Computed values

With GGA-PBEsol, we obtain for the (0001) facet of indium copper oxide (InCu3O2) (space group R-3m) (thickness t = 13.0 Å) an E_vac − E_VBM of 4.31 eV.

With SevenNet-l3i5+D3(BJ) (machine-learned potential), we obtain for Pb substituting for Al in InAlO3 (space group R32) (1 in 8) an energy of substitution of 6.05 eV.

With GGA-PBEsol, we obtain for the (100) facet of Ti3Nb intermetallic (space group I4/mmm) (thickness t = 3.9 Å) a surface energy σ of 1.80 J/m².

With TPSS, we obtain for Mg2PbI3Br3 (space group Pm) (remark: doubtful: it includes the strain energy of another functional's geometry) a ΔH_mix relative to PbMg2I6 (R3m) and PbMg2Br6 (R3m) of 6.304 meV/atom.

Calculations on the (11-20) facet of magnesium germanium nitride (MgGeN2) (space group P3m1) (thickness t = 6.5 Å) with HSE06 yield a theoretical VBM–CBM gap of 2.20 eV. As measured, MgGeN2 (Pna21) has a band gap of 4.28 eV (film, optical transmittance).

Calculations on the (11-20) surface of IrCuAl3 (space group P3m1) (6.3 Å film) with GGA-PBE yield an average nearest-neighbor distance ⟨dNN⟩ of 2.489 Å, a film thickness t from the outermost nuclear positions of 4.301 Å and a shortest interatomic contact of 2.425 Å.

Calculations on a sheet of ZrNCl (space group R-3m) (1 layer) with HSEsol yield an E_vac − E_CBM of 4.50 eV.

With GGA-PBEsol, we obtain for the delta-SnAu (10-10) surface (thickness t = 3.8 Å) a vacuum work function of 4.39 eV.

Calculations on the Cd3SSe2 (10-10) surface (space group P-3m1) (thickness t = 6.8 Å) with MACE-MPA-0 (machine-learned potential) yield a surface energy σ of 0.43 J/m².

With PBEsol+D3, we obtain for the In2BAs3 (11-20) surface (space group P3m1) (thickness t = 4.0 Å) a theoretical smallest direct gap of 1.428 eV.

Calculations on the (100) facet of magnesium cadmium oxide (Mg5CdO6) (space group C2/m) (thickness t = 9.2 Å) with PBE+D3 yield a theoretical VBM–CBM gap of 0.95 eV.

With GGA-PBE, we obtain for Au substituting for Pt in Ir3Pt (space group Cmmm) (1 in 8) an energy of substitution of 1.04 eV.

Calculations on Suzuki phase MnNa6Cl8 with r²SCAN yield a max. atomic spin moment ms of 4.474 μB.

With HSE06@PBE, we obtain for the rutile magnesium fluoride (001) surface (thickness t = 4.6 Å) a theoretical smallest direct gap of 7.785 eV. As measured, bulk MgF2 (P42/mnm) has a band gap of 12.4 eV (reflectance).

Calculations on Ba2HfNbO6 (space group P4/mmm) with LDA yield an electronic density of states near the Fermi level (within about 0.4 eV) of 0.199 states/eV per atom.

Calculations on cesium gold copper oxide (Cs2AuCuO2) (space group C2/m) with r²SCAN yield a theoretical maximum bandgap in the neighbourhood of the Fermi energy of 1.363 eV and a theoretical HOMO-LUMO energy gap ΔEHL of 1.363 eV.

Calculations on the (010) surface of orthorhombic CaCl2 (space group Pnnm) (13.0 Å film) with HSE06@PBE yield an E_vac − E_VBM of 8.82 eV.

With MACE-MPA-0 (machine-learned potential), we obtain for the (010) facet of chromium titanium zirconium nitride (CrTiZrN3) (space group Imm2) (thickness t = 8.8 Å) a surface energy σ of 1.24 J/m².

Calculations on a free-standing 2D crystal of Sb4S3SeTe2 (space group Pm) (1 ML) with PBE+D3(BJ) (remark: doubtful) yield a cleavage energy Ecl of 0.39 J/m².

With GGA-PBEsol, we obtain for the ordered In0.5Ga0.5Sb (010) surface (space group Cm) (thickness t = 11.6 Å) (remark: doubtful: it includes the strain energy of another functional's geometry) a surface energy σ of 0.44 J/m².

With GGA-PBE, we obtain for BaSr2Ti2SnO9 (space group P3m1) an electron band mass of 1.26 m₀.

Calculations on AlIn2P2Sb (space group Imm2) with r²SCAN yield a cell length a of 4.203 Å, a lattice parameter b of 4.251 Å, a unit-cell parameter c of 17.97 Å, a ρ of 4.555 g/cm^3, an average nearest-neighbor distance ⟨dNN⟩ of 2.536 Å and a shortest interatomic contact of 2.441 Å.

With GGA-PBEsol, we obtain for hafnium vanadium oxide (HfVO4) (space group P21/c) an electronic density of states near the Fermi level (within about 0.4 eV) of 0.419 states/eV per atom, a spin polarization around the Fermi energy of 95.49 % and a max. atomic spin moment ms of 0.783 μB.

With SevenNet-l3i5 (machine-learned potential), we obtain for the (010) surface of SnSiO4 (space group Cmmm) (9.7 Å film) a surface energy σ of 1.22 J/m².